Within WC, monoclinic SnSiGe₂ in Cm, No. 8 (+2% biaxial strain in the (001) plane, other dimensions held) is found to have an energy relative to the unstrained structure of 9.162 meV atom⁻¹ and a mean in-plane stress σ∥ (positive = tensile) of 2.787 GPa.
Within HSE06@PBE, a freestanding sheet of SnGeBi₄Te₈ (+3% uniaxial strain in its plane, at right angles to a shortest lattice vector, other dimensions held) is found to have a calculated band gap Eg of 0.84 eV.
Within PBE, a freestanding sheet of MoSTe (on the lattice of HfSTe) (remark: doubtful) is found to have a near-Fermi-level density of states (DOS, window half-width ≈ 0.2 eV) of 0.656 states/eV per atom, an electron spin polarization in an energy window around EF of 53.62 % and a largest single-site spin moment (m_max) of 1.690 μ_B.
Within PBEsol, cubic lanthanum vanadite in Pm3̄m, No. 221 (remark: not the ground state) is found to have a lattice constant a of 3.841 Å, a calculated density of 6.970 g cm⁻³ and a mean nearest-neighbor separation of 2.080 Å. Measurements on it find a = 3.91 Å (perovskite).
Within LDA, cubic magnesium arsenide in Pn3̄m, No. 224 (+2.4% biaxial strain in the (001) plane, other dimensions held) is found to have an energy relative to the unstrained structure of 10.20 meV atom⁻¹ and a mean in-plane stress σ∥ (positive = tensile) of 2.868 GPa.
trigonal MgZnO₂ in P3m1, No. 156 (+2% biaxial strain in the (0001) plane, other dimensions held) was studied in PBE, where its total (electronic + ionic) dielectric constant equals 8.6.
Within rev-vdW-DF2, rhombohedral SnSi₃C₆ in R3m, No. 160 (on the lattice of GeSi3C6) is found to have a calculated band gap Eg of 0.00 eV.
Within HSE03, orthorhombic Al₂ZrO₅ in Cmcm, No. 63 (+3% biaxial strain in the (001) plane) is found to have a calculated minimum direct band gap of 6.174 eV.
tetragonal SrTi₂SnO₆ in P4/mmm, No. 123 was studied in HSE06, where its calculated band gap Eg equals 2.54 eV.
Within PET-OMAD-S (machine-learned potential), rhombohedral PtAgCu₂ in R3̄m, No. 166 is found to have a volume of 13.7 A^3/atom.
Within MACE-MPA-0 (machine-learned potential), orthorhombic SiGe in Pmma, No. 51 (+2.4% biaxial strain in the (100) plane) (remark: without LO-TO splitting) is found to have a highest-frequency Γ mode without LO–TO splitting of 396 1/cm. When Si0.5Ge0.5 (diamond-type random alloy, Fd-3m) is measured, the highest zone-centre phonon is 490 cm⁻¹ (film, 300 K, Raman scattering).
Within PBE, WN2 in P63/mmc (-1.2% uniaxial strain along [0001]) is found to have a total (electronic + ionic) dielectric constant of 14.2.